Simulation summary

Compound & Symmetry & Case & Theory & Remark & Result & experimental value \\
\hline
Nd2AlGaO6 & R-3 & +1.5% biaxial strain in the (0001) plane & GGA-PBEsol & - & average volume per atom 11.1 Å³/atom & - \\
Co10NiCu & P3m1 & +1.6% biaxial strain in the (0001) plane & EAM (force field) & - & average volume per atom 11.4 Å³/atom & - \\
S & Pm$\bar{3}$m & +1.5% uniaxial strain along [111] & PET-OMat-S (machine-learned potential) & - & average volume per atom 17.3 Å³/atom & unstrained S (Fddd): volume = 25.78 Å³/atom (diffraction) \\
hafnium oxide (HfO$_{2}$) & Pca2$_{1}$ & -1% biaxial strain in the (001) plane & SevenNet-0 (machine-learned potential) & - & ΔE vs. the undeformed cell 3.092 meV atom⁻¹; ⟨σ$_{∥}$⟩ (tension positive) -4.462 GPa & - \\
Mo$_{2}$Nb$_{2}$Se$_{5}$S & Pm & +2.4% biaxial strain in the (001) plane & GGA-PBE & - & length of lattice vector a 6.743 Å; length of lattice vector b 3.450 Å; unit cell dimension c 9.177 Å; ρ$_{calc}$ 6.562 g/cm^3; mean NN distance 2.537 Å; min. Se–1NN distance 2.462 Å & - \\
GeSi$_{9}$C$_{4}$ & Cm & +1.5% biaxial strain in the (100) plane & GFN1-xTB (tight binding) & - & average volume per atom 15.8 Å³/atom & - \\
anatase TiO$_{2}$ & - & +1% uniaxial strain along [001] & rigid-ion Morse (force field) & - & average volume per atom 11.5 Å³/atom & unstrained TiO2 (I41/amd): volume = 11.36 Å³/atom (diffraction) \\
B2 AlRh & - & - & GGA-PBEsol & - & electronic density of states near the Fermi level (within about 0.2 eV) 0.266 states/eV per atom; ⟨v$_{F}$⟩ 5.736 10⁵ m/s; m.p. 2638 K & melting point = 2333 K (phase-diagram study by thermal analysis) \\
lanthanum cobalt bismuth oxide (LaCo$_{2}$Bi$_{2}$O$_{7}$) & Cmc2$_{1}$ & - & PBE+U & - & length of lattice vector a 20.32 Å; length of lattice vector b 5.422 Å; unit cell dimension c 5.988 Å & - \\
intermetallic SrCaCr$_{2}$Bi$_{4}$ & P4mm & - & rSCAN & not the ground state & net spin moment 0.99 μ_B/atom & - \\
GeSi$_{3}$ & P3m1 & +3% biaxial strain in the (0001) plane & GGA-PBEsol & without LO-TO splitting & ω$_{max}$(Γ) 465 cm⁻¹ & Si0.75Ge0.25 (diamond-type random alloy, Fd-3m): highest zone-centre phonon = 502 cm⁻¹ (film, 300 K, Raman scattering) \\
spinel Sn3N4 & Fd-3m & - & GGA-PBE & without LO-TO splitting & ω$_{max}$(Γ) 700 cm⁻¹ & - \\
LuF3 & P-3m1 & at 12 GPa & PET-MAD-S 1.6 (machine-learned potential) & - & average volume per atom 12.3 Å³/atom & - \\
In4PAs2Sb & Amm2 & - & PET-OMat-S (machine-learned potential) & - & average volume per atom 30.5 Å³/atom & - \\
tin strontium titanium oxide (SnSrTi$_{2}$O$_{6}$) & Fm$\bar{3}$m & - & MACE-MPA-0+D3(BJ) (machine-learned potential) & - & enthalpy of formation -2.91 eV per atom & - \\
scandium zinc indium oxide (ScZnInO$_{4}$) & R3m & +2.25% biaxial strain in the (11-20) plane & MACE-MPA-0 (machine-learned potential) & - & average volume per atom 13.4 Å³/atom & - \\
lead germanide (PbGe$_{7}$) & Amm2 & - & rev-vdW-DF2 & doubtful & polycrystalline shear modulus in the Voigt-Reuss-Hill approximation 31.64 GPa; E$_{VRH}$ 78.92 GPa; Poisson's ratio (Hill) 0.247; longitudinal sound speed in the polycrystalline material 4.079 km s⁻¹; transverse acoustic velocity v$_{T}$ in polycrystalline form 2.364 km s⁻¹; Θ$_{D}$ (elastic) 262.9 K & - \\
HgZn2STe2 & P3m1 & - & PET-OMat-S (machine-learned potential) & - & C$_{44}$ 15.75 GPa; Poisson's ratio (Hill) 0.326; longitudinal sound speed in the polycrystalline material 3.291 km s⁻¹; transverse acoustic velocity v$_{T}$ in polycrystalline form 1.671 km s⁻¹; Θ$_{D}$ (elastic) 182.2 K & - \\
InAl3As2P2 & C2 & - & GGA-PBEsol & doubtful & conduction-band effective mass 0.34 mₑ & - \\
rubidium potassium magnesium fluoride (RbKMg$_{2}$F$_{6}$) & P4/mmm & -0.8% biaxial strain in the (001) plane & GGA-PBEsol & - & theoretical direct gap E$_{g}$,dir 7.471 eV & - \\
InBN$_{2}$ & R32 & at 12 GPa & rev-vdW-DF2 & - & average volume per atom 11.1 Å³/atom & - \\
ilmenite-type MgSnO3 & R-3 & at 3 GPa & PBEsol+D3(BJ) & - & theoretical VBM–CBM gap 2.84 eV & MgSnO3 (phase not stated): optical gap = 3.38 eV (film, direct allowed, spray-deposited from 1:1 Mg:Sn solution, annealed at 500 C, Tauc plot) \\
Zr$_{2}$Hf$_{3}$C$_{4}$N & Cm & - & PET-OMat-S (machine-learned potential) & without LO-TO splitting & ω$_{max}$(Γ) 642 cm⁻¹ & - \\
SrLaC12 & P4/mmm & - & DFT-LDA & doubtful: it includes the strain energy of another functional's geometry & enthalpy of formation 1.61 eV per atom & - \\
CdHg2Te3 & Cm & - & PET-OMAD-S (machine-learned potential) & without LO-TO splitting & ω$_{max}$(Γ) 150 cm⁻¹ & - \\
intermetallic Fe$_{2}$Co$_{3}$Pt$_{3}$ & P$\bar{4}$m2 & -0.8% biaxial strain in the (001) plane & GGA-PBE & - & average volume per atom 13.0 Å³/atom & - \\
BN & P-6m2 & at 0.5 GPa & DFT-LDA & - & theoretical direct gap E$_{g}$,dir 4.243 eV & BN (hexagonal (h-BN), P63/mmc): smallest direct gap = 6.45 eV (film, doped, 300 K, photocurrent excitation spectroscopy) \\
pyrite-type PtSb2 & Pa-3 & - & GGA-PBE & doubtful & electronic density of states near the Fermi level (within about 0.4 eV) 0.176 states/eV per atom & - \\
scandium ruthenium carbide (Sc$_{3}$RuC$_{4}$) & Immm & - & DFT-LDA & - & average volume per atom 11.0 Å³/atom & volume = 11.51 Å³/atom (293 K, diffraction) \\
PbCdTe2 & R-3m & - & revPBE & - & polycrystalline shear modulus in the Voigt-Reuss-Hill approximation 17.67 GPa; E$_{VRH}$ 46.10 GPa; C$_{11}$ 60.54 GPa; C$_{12}$ 28.89 GPa; C$_{13}$ 28.67 GPa; C$_{33}$ 59.32 GPa & - \\
monoclinic PdBi$_{2}$ & - & started as P-1 & DFT-LDA & - & electronic density of states near the Fermi level (within about 0.2 eV) 0.377 states/eV per atom & - \\
copper gallium aluminum telluride (Cu$_{2}$GaAlTe$_{4}$) & I$\bar{4}$ & - & GGA-PBE & - & harmonic average of the effective mass of holes over crystal directions 0.157 mₑ & - \\